DFT (PBEsol) gives the neutral Mg vacancy (site 3 of 3) in Mg5 O6 Zn1 (Cmmm, No. 65) (24 atoms per supercell, pure elements as reference) a defect formation energy of 8.0 eV.
DFT (PBE) predicts that a neutral O interstitial in CsCaH3 (R-3m) (under -1% of biaxial strain in the (111) plane (on the ordered crystal's own axes), 45-atom cell, from the pure elements) (remark: doubtful: it includes the strain energy of another functional's geometry) has a defect formation energy of -3.5 eV.
MACE-MPA-0 (machine-learned potential) gives the neutral Mo vacancy in Cr1 Mo2 N3 (P-6m2, No. 187) (24 atoms per supercell, pure elements as reference) a defect formation energy of 0.9 eV.
SevenNet-l3i5 (machine-learned potential) gives the neutral S vacancy (site 3 of 4) in Mo1 Nb1 S8 W2 (P-6m2, No. 187) (36 atoms per supercell, pure elements as reference) (remark: doubtful: it includes the strain energy of another functional's geometry) a defect formation energy of 2.6 eV.
MACE-MPA-0 (machine-learned potential) predicts that the neutral Li vacancy in Li2 O1 (R-3m, No. 166) ((111) biaxial strain ε = +1.6%, 24-atom cell, O-rich limit) has a defect formation energy of 0.0 eV.
DFT-LDA predicts that the neutral S vacancy in Ba2 C1 Li2 S1 (P-6m2, No. 187) (24 atoms per supercell, pure elements as reference) (remark: doubtful: it includes the strain energy of another functional's geometry) has a defect formation energy of 4.8 eV.
DFT (PBE) predicts that a neutral monovacancy in α-W (32 atoms per supercell, pure elements as reference) (remark: doubtful) has a defect formation energy of 3.2 eV. Experiment gives W (Im-3m) a vacancy formation energy of 3.76 eV (give or take 0.39, from 300 to 3,633 K, by positron annihilation).
RPBE gives the neutral Ge vacancy (site 2 of 3) in ordered Sn0.5Ge0.5 (P3m1, No. 156) (24-atom supercell, Ge-rich conditions) (remark: doubtful: it includes the strain energy of another functional's geometry) a defect formation energy of -0.1 eV.
PET-OMAD-S (machine-learned potential) gives the neutral Ta vacancy (16-fold site) in C1 Si1 Ta1 W1 (P-1, No. 2) (biaxially strained by +1.2% in the (001) plane (ordered-cell indices), supercell of 24 atoms, chemical potentials of the pure elements) a defect formation energy of 1.5 eV.
SevenNet-l3i5 (machine-learned potential) predicts that the neutral Cl vacancy in Cl3 Cs2 F3 Tl2 (R3m, No. 160) (30 atoms per supercell, pure elements as reference) has a defect formation energy of 1.1 eV.
AM05 gives the neutral I vacancy in Bi1 I1 S1 (Pnma, No. 62) (24 atoms per supercell, pure elements as reference) (remark: doubtful: it includes the strain energy of another functional's geometry) a defect formation energy of 1.8 eV.
DFT (PBEsol) gives a neutral Ga-on-Cu antisite in 2H-CuGaO2 (P63/mmc) (32-atom cell, from the pure elements) a defect formation energy of 0.2 eV.